Simulation summary

r2SCAN meta-GGA predicts that cristobalite-type BPO4 (#82) (+1% uniaxial deformation along [100], cell otherwise fixed) has a calculated bandgap energy of 8.2 eV.
When In2S3 (γ, P-3m1) is measured, the optical gap is 1.88 eV (300 K, As-doped, absorption). PBE0 predicts that trigonal In2S3 (#164) has a calculated bandgap energy of 2.0 eV.
HSE03 gives trigonal MgZn7O8 (#156) a calculated bandgap energy of 2.5 eV.
DFT-LDA gives monoclinic W4SeTe7 (#6) a calculated bandgap energy of 0.7 eV.
GLLB-SC predicts that ScGaAlN3 (P3m1) (+1.8% shear strain between [1-100] and [11-20]) has a calculated bandgap energy of 2.9 eV.
Experimentally, TiSe2 (1T, normal state (1x1x1), P-3m1) has a band gap of 0.07 eV (300 K, earlier equilibrium experiments). DFT-LDA gives hexagonal TiSe2 (#194) a calculated bandgap energy of 0.0 eV.
In experiments on AlN (P63mc) at ambient pressure, the band gap is 6.28 eV. HSEsol predicts that wurtzite AlN (P63mc) (at 12 GPa) has a calculated bandgap energy of 5.8 eV.
r2SCAN meta-GGA gives LaSb2As3 (P-6m2) (-0.75% biaxial strain in the (10-10) plane) a calculated bandgap energy of 0.0 eV.